Computed values

compound, space group, case, functional, remark, result, experiment
ordered Cd0.5Zn0.5Te, "P3m1, trigonal", external pressure of 6 GPa, PBE+D3+SOC, -, directionally averaged hole effective mass (harmonic mean) 0.210 m_e, -
TiVO4, "I-4m2, tetragonal", ε_biax = +2.4% in the (001) plane, PET-OMat-S (machine-learned potential), -, V/N 11.8 Å³ per atom, -
TaAl2, "Cmmm, orthorhombic", -, PET-OMat-S (machine-learned potential), -, compression modulus 132 GPa, -
MnSi, "Pm-3m, cubic", -, MACE-MPA-0 (machine-learned potential), without LO-TO splitting, ω_max(Γ) 217 cm^-1, "MnSi (P213): highest zone-centre phonon = 452 cm⁻¹ (single crystal, 17 K, Raman scattering)"